DFT results

[PBEsol] LiBOTe (space group No. 25): formation energy from the elements = -0.7 eV/atom
[PBE] ordered Ge0.5Sn0.5SSe, freestanding sheet, in the unit cell of ZrSnS2Se2: E_vac − E_CBM = 5.7 eV
[PET-OMat-S (machine-learned potential)] PbPd2O3 (space group No. 65): average volume per atom = 15 Å³ per atom
[PBE] ordered Zn0.5Hg0.5Se0.5Te0.5 (space group No. 25): average volume per atom = 30 Å³ per atom
[SevenNet-0 (machine-learned potential)] Fe2CoPd (space group No. 187): formation energy from the elements = 0.0 eV/atom
[PBEsol] TiWZrC2 (space group No. 160): average volume per atom = 13 Å³ per atom
[HSE06] ordered In0.5Al0.5N (space group No. 115): calculated min. direct gap = 2.268 eV; vs experiment: In0.5Al0.5N (alloy, wurtzite, P63mc): optical gap = 2.56 eV (film, sputtered on sapphire, degenerate n-type 10^20-10^21 cm-3, Burstein-Moss shifted)
[rVV10] Cd3PbO4 (space group No. 107): a = 6.084 Å, c = 7.497 Å, theoretical density = 7.282 g/cm3, mean nearest-neighbour (NN) spacing = 2.268 Å
[PET-OMat-S (machine-learned potential)] Ni2AlAs (space group Pmc21), -2% biaxial strain in the (010) plane: strain energy = 6.186 meV per atom, average in-plane stress (tensile positive) = -3.744 GPa
[LDA] MoRu (space group No. 187), ε_[11-20] = -2%, uniaxial: D(E) averaged from about 0.2 eV below to about 0.2 eV above EF = 0.872 states/eV per atom, Fermi velocity averaged over the Fermi surface = 5.229 10⁵ m/s
[PET-OMAD-S+D3(BJ) (machine-learned potential)] YInAl2O6 (space group No. 155), (0001) biaxial strain, ε = -2%: average volume per atom = 10 Å³ per atom
[LDA] PbTiO3 (space group Pm-3m): theoretical density = 8.593 g/cm3, mean nearest-neighbour (NN) spacing = 2.103 Å, a = 3.883 Å, average distance from the Ti site to its 6 nearest neighbors = 1.942 Å; vs experiment: a = 3.97 Å (cubic); PbTiO3 (P4mm): density = 7.9 g/cm³ (single crystal)
[PBEsol] ordered In0.5Ga0.5P0.5As0.5 (space group No. 160): formation energy from the elements = -0.3 eV/atom
[PBEsol] Ca2TiSnO6 (space group No. 123): formation energy from the elements = -2.6 eV/atom
[MACE-MPA-0 (machine-learned potential)] ordered MnHf0.5Ti0.5O3 (space group No. 146): average volume per atom = 12 Å³ per atom
[r²SCAN] ordered Sn0.5Ge0.5O2 (space group No. 13), (100) biaxial strain, ε = -1.2%: average volume per atom = 10 Å³ per atom
[LDA] w-boron nitride (remark: without LO-TO splitting): highest Γ-point phonon frequency = 1135 1/cm; vs experiment: BN (hexagonal, P63/mmc): highest zone-centre phonon = 1370 cm⁻¹ (Lorentz oscillator parameters from literature infrared data)
[vdW-DF] ordered Sn0.4Ge0.6S (space group No. 12) (remark: doubtful): hole effective mass (harmonic mean over directions) = 0.099 m_0
[HSEsol] ordered CuIn0.5Al0.5O2 (space group No. 164), +2% biaxial (10-10) strain at constant perpendicular cell length (remark: doubtful: the step to a band edge, which was taken from another method's bands, may not hold here): calculated E_gap = 1.9 eV
[PBE] PdAuSn2 (space group No. 164), under uniaxial strain of +2% in the [0001] direction, other dimensions fixed: calculated E_gap = 0.0 eV
[WC] TiFe3N (space group No. 221): D(E) averaged from about 0.2 eV below to about 0.2 eV above EF = 0.765 states/eV per atom, spin polarization around the Fermi energy = 32.88 %, highest spin moment of any atom = 0.567 μ_B
[SevenNet-l3i5 (machine-learned potential)] CsRbHfCl6 (space group No. 216) (remark: without LO-TO splitting): highest Γ-point phonon frequency = 317 1/cm
[MEAM (force field)] CoCu (space group No. 166): GH = 67.06 GPa, Young's modulus (Voigt–Reuss–Hill average) = 180.7 GPa, relative energy E_rel (reference: Cm structure) = -8.10 meV per atom, ν (Hill average) = 0.347, polycrystalline P-wave velocity = 5.720 km/s, S-wave velocity of the polycrystalline material = 2.767 km/s
[PBE] Mg2ScGa3O8 (space group No. 8), (001) biaxial strain, ε = +0.75%: me* = 0.30 m_0